Simulation summary

Experiment gives Ga5PAs4 (alloy, F-43m) a band gap of 1.62 eV (300 K). When Ga5PAs4 [I-4m2] is calculated with SCAN, the computed smallest valence-to-conduction band gap at the same k-point is 0.871 eV.
Experiment gives HfO2 (monoclinic, P21/c) a smallest direct gap of 5.61 eV (powder, 300 K, diffuse reflectance). When cotunnite hafnium(IV) oxide [Pnma] is calculated with RS-DDH, the computed smallest valence-to-conduction band gap at the same k-point is 5.151 eV.
When Rb2AgBiCl6 [Fm-3m] is calculated with DFT (r2SCAN), the computed smallest valence-to-conduction band gap at the same k-point is 3.167 eV.
We ran hybrid DFT (HSE06) on GaAlAg<sub>2</sub>SSe<sub>3</sub> [P1] and found that its computed smallest valence-to-conduction band gap at the same k-point is 2.038 eV and its harmonic average of the effective mass of holes over crystal directions is 0.452 m0.
When Ga<sub>12</sub>Ru<sub>3</sub>Fe [Amm2] (+3.6% (001) biaxial strain) is calculated with GW (G0W0 from r2SCAN), the computed smallest valence-to-conduction band gap at the same k-point is 0.533 eV.
We ran PBEsol+D3(BJ) on Al<sub>5</sub>PAsSb<sub>3</sub> [Imm2] and found that its computed smallest valence-to-conduction band gap at the same k-point is 0.908 eV.
We ran GW (G0W0 from PBEsol) on tetragonal scheelite bismuth vanadium tetraoxide [I4<sub>1</sub>/a] (+1% (001) biaxial strain) and found that its computed smallest valence-to-conduction band gap at the same k-point is 3.605 eV.
Measurements on unstrained MgSnN2 (alloy, Fm-3m) find a band gap of 2.3 eV. We ran hybrid DFT (HSE06) on magnesium tin nitride [I-42d] (+1% [100] uniaxial strain) and found that its computed smallest valence-to-conduction band gap at the same k-point is 2.165 eV.
We ran hybrid DFT (HSE06) on SnAu<sub>2</sub>BaTe<sub>4</sub> [I222] and found that its computed smallest valence-to-conduction band gap at the same k-point is 0.869 eV.
We ran r2SCAN0 on ZnMg<sub>5</sub>O<sub>6</sub> [P4/mmm] (at 4.5 GPa) and found that its computed smallest valence-to-conduction band gap at the same k-point is 7.024 eV.
When Sr<sub>3</sub>CaS<sub>4</sub> [P4/mmm] (ε<sub>biax</sub> = +3% in the (100) plane, all other strains zero) is calculated with DD-RSH-CAM, the computed smallest valence-to-conduction band gap at the same k-point is 4.320 eV.
When Sc<sub>2</sub>CuLiS<sub>4</sub> [I-42m] (keeping the LiCuSc<sub>2</sub>Se<sub>4</sub> lattice) is calculated with DFT (LDA), the computed smallest valence-to-conduction band gap at the same k-point is 1.608 eV.
We ran DFT-PBEsol on Li2TlGaTe4 [I-4] (+2% uniaxial strain along [001]) and found that its computed smallest valence-to-conduction band gap at the same k-point is 1.030 eV.
When TlGeSbI6 [P312] is calculated with DFT (r2SCAN), the computed smallest valence-to-conduction band gap at the same k-point is 1.883 eV.
When HfPtSSe3 [P3m1] is calculated with HSE06+D3(BJ), the computed smallest valence-to-conduction band gap at the same k-point is 1.435 eV.
When RhMnTiGe [F-43m] is calculated with hybrid DFT (HSE06), the computed smallest valence-to-conduction band gap at the same k-point is 1.517 eV.
When InGa4P3Sb2 [R3m] (-1.5% biaxial strain in the (0001) plane) is calculated with hybrid DFT (HSE06), the computed smallest valence-to-conduction band gap at the same k-point is 0.207 eV, the energy difference ΔE with respect to the unstrained lattice is 5.337 meV/atom and the average of the two in-plane principal stresses (tension taken as positive) is -2.361 GPa.
When LT-PtTiGe is calculated with RS-DDH, the computed smallest valence-to-conduction band gap at the same k-point is 2.158 eV.
We ran hybrid DFT (HSE06) on InAlSb2 [P-4m2] (+0.8% biaxial strain in the (001) plane) and found that its computed smallest valence-to-conduction band gap at the same k-point is 1.119 eV, its energy difference ΔE with respect to the unstrained lattice is 0.972 meV/atom and its average of the two in-plane principal stresses (tension taken as positive) is 0.602 GPa.
Experimentally, Zn2GeO4 (R-3) has a band gap of 4.68 eV. We ran r2SCAN0 on Zn2GeO4 [I-42m] and found that its computed smallest valence-to-conduction band gap at the same k-point is 5.070 eV.
As measured, LaNbO4 (C2/c) has a band gap of 4.35 eV (monoclinic fergusonite, powder, UV-vis diffuse reflectance). We ran M06 on fergusonite lanthanum orthoniobate and found that its computed smallest valence-to-conduction band gap at the same k-point is 6.271 eV.
In the lab, SrHfO3 (Pnma) shows a band gap of 6.1 eV (film, spectroscopic ellipsometry). We ran DD-RSH-CAM on tetragonal SrHfO3 [I4/mcm] (+3% biaxial strain in the (001) plane, other dimensions held) and found that its computed smallest valence-to-conduction band gap at the same k-point is 6.807 eV.
We ran M11 on K2HgSiSe4 [I-42m] (+2.4% uniaxial strain along [001], other dimensions held) and found that its computed smallest valence-to-conduction band gap at the same k-point is 6.914 eV.
When InB<sub>4</sub>NP<sub>4</sub> [R3m] is calculated with hybrid DFT (HSE06), the computed smallest valence-to-conduction band gap at the same k-point is 1.631 eV and the harmonic average of the effective mass of holes over crystal directions is 0.408 m0.